DFT results

With rVV10, we obtain for TiSi3C3Sn in P3m1 an E_f of 0.04 eV/atom. With PET-OMat-S (machine-learned potential), we obtain for SnZnPt₆ in P4/mmm, no. 123 a second-order elastic constant C44 of 72.42 GPa. With PBE, we obtain for ReVNb₂ in P2/m, no. 10 (-1% uniaxial strain along [010]) a computed E_gap of 0.00 eV. Calculations on KRbAl2Ge2O8 in P3 (+1% biaxial strain in the (0001) plane) with SevenNet-0 (machine-learned potential) yield a volume of 16.6 Å³/atom. With PBEsol, we obtain for NbMg₁₄Na in P6̄m2, no. 187 (-1.5% biaxial strain in the (11-20) plane) an electronic DOS in a window of about ±0.4 eV centered on the Fermi energy of 0.528 states/eV per atom and an average in-plane normal stress (+ tensile, − compressive) of -0.604 GPa. Calculations on CaF2-type nickel disilicide (-1.5% biaxial strain in the (001) plane) with PET-MAD-S 1.6 (machine-learned potential) yield an energy relative to the unstrained structure of 5.266 meV per atom and an average in-plane normal stress (+ tensile, − compressive) of -4.327 GPa. With PET-OMAD-S (machine-learned potential), we obtain for ordered Ba₀.₅Ca₀.₅Ga₂O₄ in Imm2, no. 44 a volume of 13.9 Å³/atom. In experiments on Ba0.5Ca0.5Ga2O4 (Imm2), the volume is 14.01 Å³/atom (293 K, diffraction). With PBE+D3(BJ), we obtain for HfSeTe in C2/m, no. 12 (-1.5% uniaxial strain along [010]) a lattice constant a of 14.31 Å, a unit cell dimension b of 3.749 Å, a unit-cell edge length c of 6.606 Å, a density ρ of 8.036 g/cm3, a ⟨d_NN⟩ of 2.727 Å and a minimum first-shell coordination distance d_min of Te of 2.880 Å. Calculations on CaMnO2 in C2/m (-2.4% biaxial strain in the (001) plane) with PET-OMat-S (machine-learned potential) yield an energy relative to the unstrained structure of 11.61 meV per atom and an average in-plane normal stress (+ tensile, − compressive) of -6.317 GPa. With rSCAN, we obtain for SnNbPb₂O₆ in P4mm, no. 99 an electronic DOS in a window of about ±0.2 eV centered on the Fermi energy of 0.257 states/eV per atom. Calculations on Th₂N₂Se in I4/mmm, no. 139 with r²SCAN yield a volume of 20.6 Å³/atom. With PBEsol, we obtain for ordered MgS₀.₅Te₀.₅ in P3m1, no. 156 (remark: doubtful) a volume of 27.5 Å³/atom. With MACE-MPA-0+D3(BJ) (machine-learned potential), we obtain for Al₄YN₅ in Immm, no. 71 (remark: without LO-TO splitting) a highest Γ-point phonon frequency of 768 cm^-1. Calculations on NaAsTe2 in P4/mbm with r²SCAN yield a volume of 28.9 Å³/atom. Calculations on Li₂H₂OS in Pm, no. 6 with LDA yield an effective mass of electrons of 0.46 mₑ. With PBEsol, we obtain for InGaAl2S5O in P1 (-3% biaxial strain in the (001) plane) a volume of 18.0 Å³/atom. With PBE, we obtain for Nb₃Te₄ in P6₃/m, no. 176 a lattice constant a of 10.79 Å, a unit-cell edge length c of 3.636 Å, a density ρ of 7.147 g/cm3, a ⟨d_NN⟩ of 2.802 Å, a minimum first-shell coordination distance d_min of Te of 2.786 Å and a distance from tellurium to the furthest atom in its first coordination sphere of 2.994 Å. In the lab, it shows a = 10.671, c = 3.647 Å. Calculations on Ti₄CN₃ in C2/m, no. 12 (+2.25% biaxial strain in the (001) plane) with LDA yield an electronic DOS in a window of about ±0.2 eV centered on the Fermi energy of 0.383 states/eV per atom. With PET-OMAD-S (machine-learned potential), we obtain for zinc indium selenide in I4̄, no. 82 (+2% biaxial strain in the (001) plane) (remark: without LO-TO splitting) a highest Γ-point phonon frequency of 207 cm^-1. With LDA, we obtain for GaIn₂P₃ in Imm2, no. 44 (on the lattice of In2GaAs3) an elastic-constant Debye temperature T_D of 325.4 K. With RPBE, we obtain for SnZrBa₂O₆ in Fm3̄m, no. 225 a computed minimum vertical band gap of 3.818 eV. Measurements on BaZr0.5Sn0.5O3 (alloy, Pm-3m) find a band gap of 4.2 eV (UV-vis diffuse reflectance at room temperature). With PET-OMat-S (machine-learned potential), we obtain for alpha-moly disilicide a bulk modulus of 203 GPa. Experimentally, it has a bulk modulus of 191.8 GPa (tetragonal, about 95% dense, 5.991 g/cc). Calculations on ordered Ge₂.₅Si₀.₅N₄ in Pm, no. 6 with rev-vdW-DF2 yield a computed E_gap of 2.54 eV. With r²SCAN, we obtain for ordered Mg₀.₂₅Cd₀.₂₅Zn₀.₅S in Amm2, no. 38 (+3.6% biaxial strain in the (010) plane) an effective mass of electrons of 0.19 mₑ. Calculations on ordered AlTe₀.₂₅Se₀.₅S₀.₂₅ in P3m1, no. 156 with HSE06 yield a computed minimum vertical band gap of 2.146 eV. With LDA (VWN), we obtain for Fe₃Mn in P2/m, no. 10 an electronic DOS in a window of about ±0.2 eV centered on the Fermi energy of 1.171 states/eV per atom, an average v_F of 2.579 10⁵ m/s, a spin polarization P close to the Fermi level of 36.83 % and a maximum local spin moment of 2.064 Bohr magnetons. Calculations on AsVS₂Se₂ in P3m1, no. 156 with PBE+D3(BJ) yield an E_f of -0.33 eV/atom. With rev-vdW-DF2, we obtain for Ge₂As₂Te₅ in P3̄m1, no. 164 (-1.5% uniaxial strain along [11-20]) (remark: doubtful: the k-points may have missed a band edge, or a crossing of bands) a computed minimum vertical band gap of 0.377 eV. Calculations on HfZr3O8 in C2/c with MACE-MPA-0 (machine-learned potential) yield an E_f of -3.54 eV/atom. Calculations on cubic NbBaO₃ (-3% biaxial strain in the (001) plane, other dimensions held) with MACE-MPA-0 (machine-learned potential) yield an energy relative to the unstrained structure of 33.83 meV per atom and an average in-plane normal stress (+ tensile, − compressive) of -13.96 GPa. Calculations on ZrSiC₂ in R3m, no. 160 (+1.5% biaxial strain in the (0001) plane) with PET-OMat-S (machine-learned potential) (remark: without LO-TO splitting) yield a highest Γ-point phonon frequency of 739 cm^-1. With PBE, we obtain for Co2Si in P63/mmc an E_f of -0.38 eV/atom. As measured, Co2Si (Pnma) has a formation enthalpy of -27.6 kcal/mol (298 K, listed as formation energy).